Simulation summary

## Cl3 Li7 O2 [I4/mmm]
r²SCAN+rVV10 results
E_form: -2.05 eV per atom

## Ti3CO [P3112]
r2SCAN results
E_form: -1.60 eV per atom

## NaIn7Sb7 [P3m1]
r²SCAN+rVV10 results
E_form: -0.23 eV per atom

## S4 Sn1 Zn2 [I-4]
HSE06 results
E_form: -0.70 eV per atom

## Ag2AuSc3O6 [P-3m1]
r2SCAN results
E_form: -2.47 eV per atom

## Sb2 Sn1 Te1 [R3m]
r²SCAN+rVV10 results
E_form: -0.13 eV per atom

## Tl4Sr8PdNb10WO40 [Pm]
r²SCANh results
E_form: -2.77 eV per atom

## Au1 La15 O24 [P-1]
r2SCAN results
E_form: -3.45 eV per atom

## Ti3S4 [C2/m]
r2SCAN results
E_form: -1.63 eV per atom

## B2 PdCu [Pm-3m]
revTPSS results
E_form: -0.11 eV per atom
expt.: formation enthalpy -25.3 kJ/mol

## HfTa2C3 [C2/m]
r2SCAN results
E_form: -0.85 eV per atom

## O23 Ti12 [C2/m]
PBEsol results
E_form: -3.11 eV per atom

## Cd4 S1 Se1 Te2 [I-42m]
r²SCAN+rVV10 results
E_form: -0.61 eV per atom

## Mn1 Si1 Ti1 [P-62m]
r2SCAN results
E_form: -0.67 eV per atom

## Cu2 S4 Si1 Sr1 [I-42m]
r2SCAN results
E_form: -1.03 eV per atom

## Pt1 Ta4 Zn2 [P6222]
r2SCAN results
E_form: -0.28 eV per atom